Calculated properties

r2SCAN+D3(BJ) run on LuSc3C2Cl4 [Pm] finished: calculated band gap = 1.1 eV
PBEsol run on RbLaAu2Br6 [R3] finished: calculated band gap = 0.0 eV
r2SCAN+rVV10 run on 1T-HfSe2, -0.75% biaxial strain in the (0001) plane finished: calculated band gap = 0.7 eV; vs experimental value: unstrained HfSe2 (1T octahedral layered, P-3m1): band gap 1.13 eV
HSE06 run on CdZn5SSe5 [Pm] finished: calculated band gap = 2.3 eV
TM run on Zr2SnPtTe8 [P3m1] finished: calculated band gap = 0.0 eV
DD-RSH-CAM run on KOTl [R-3m, no. 166] finished: calculated band gap = 2.2 eV
DD-RSH-CAM run on LiAgAl2Se4 [I-42m], +1.8% shear strain between [110] and [001] finished: calculated band gap = 3.1 eV
rVV10 run on NbPd2 [Immm], -2% biaxial strain in the (100) plane finished: calculated band gap = 0.0 eV
r2SCAN+D3(BJ) run on AlPSi [R3m, no. 160] finished: calculated band gap = 1.4 eV
MS0 run on MoS4Se2W2 [P-6m2, no. 187] finished: calculated band gap = 1.1 eV
HSE06+D3 run on AlCl3 [R-3, no. 148], at 6 GPa finished: calculated band gap = 6.7 eV
HSE06 run on orthorhombic SeSn [Pnma, no. 62], -1.6% uniaxial strain along [100] finished: calculated band gap = 1.0 eV; vs experimental value: unstrained SeSn (Pnma): band gap 0.91 eV (300 K, optical absorption edge)
HSE06 run on Mo2Nb [Cmcm, no. 63], at 4 GPa finished: calculated band gap = 0.0 eV
optB88-vdW run on Al3InN5Sc [R3m, no. 160] finished: calculated band gap = 1.7 eV
HISS run on HfSe3 [P21/m], -1% biaxial strain in the (001) plane finished: calculated band gap = 1.1 eV; vs experimental value: unstrained HfSe3 (ZrSe3 type, P21/m): optical gap 1.02 eV (diffuse reflectance spectroscopy)
GLLB-SC run on Ga2SiTe [I-42d], +1% uniaxial strain along [001] finished: calculated band gap = 1.4 eV
PBE0 run on Al2AsB2P3 [Pm, no. 6] finished: calculated band gap = 2.1 eV
HISS run on pyrite-type O2Sn [Pa-3, no. 205], +0.75% shear strain between [110] and [001] finished: calculated band gap = 4.1 eV; vs experimental value: unstrained O2Sn (P42/mnm): band gap 3.6 eV (300 K, optical)
HSE06 run on AlAs5Ga2La2 [I-4m2, no. 119], on the lattice of In2Ga2AlAs5 finished: calculated band gap = 0.6 eV
HSE06 run on GaZr3 [Pmmn, no. 59] finished: calculated band gap = 0.0 eV
HSE06 run on Cs2SiP2 [Ibam] finished: calculated band gap = 2.0 eV
HSE06 run on Ga2AlSb3 [I-4m2] finished: calculated band gap = 1.1 eV
optB88-vdW run on hexagonal MoP, +1.5% biaxial strain in the (0001) plane finished: calculated band gap = 0.0 eV; vs experimental value: unstrained MoP (P-6m2): band gap 0 eV (a metal, no gap)
r2SCAN+SOC run on Al6MoV [P4/mmm, no. 123] finished: calculated band gap = 0.0 eV